Calculated properties

Calculations on orthorhombic Y2Rh3PtSi4 [Ibam] (compare: mixture) with LDA against the same mixture yield a LDA energy relative to the mixture of competing phases of 21 meV atom⁻¹.
With r²SCAN, we obtain for cubic LaPtSb [F-43m] a net magnetic moment μ of 0.0 μB/atom.
With HSE, we obtain for cubic Cs2BiNpO6 [Fm-3m] a calculated minimum vertical gap between the valence and conduction bands of 2.55 eV.
Calculations on Ca2CuO3 [Immm] with HSE06+D3 yield a calculated Eg of 3.3 eV. Experiment gives Ca2CuO3 (Immm) a band gap of 1.7 eV (electron spectroscopy).
Calculations on orthorhombic CaCoIr2Si2 [Cmmm] with r²SCAN yield a D_calc of 9.81 g/cc, an energy above the lowest-energy combination of other phases of 123 meV atom⁻¹, a cohesive energy of 5.79 eV per atom and a DOS at the Fermi level of 0.42 per eV per atom.
Calculations on monoclinic PbTh2O5 [C2/m] with HSE yield a calculated Eg of 4.0 eV.
Calculations on tetragonal Zr2Ir2Sn [P4/mbm] with GGA-PBE yield an atomic volume of 19 Å³/atom.
With r²SCAN, we obtain for Ba2Mn3ZnAs4 [C222] an atomic volume of 23 Å³/atom.
Calculations on orthorhombic NbMoO2F4 [Imm2] with r2SCAN+U yield a ΔHf of -3.0 eV per atom.
With GGA-PBE, we obtain for CsLaFeI7 [R3m] a highest magnetic moment on any atom of 3.47 Bohr magnetons, a saturation magnetization of 0.00 T and a min(E_non-FM) − EFM of -11 meV per magnetic atom.
Calculations on triclinic Na4Ge2Te5 [P-1] with r2SCAN+rVV10 yield a bulk modulus of 20 GPa.
Calculations on PbTa2O6 [P-31m] with r²SCAN yield a calculated Eg of 3.1 eV.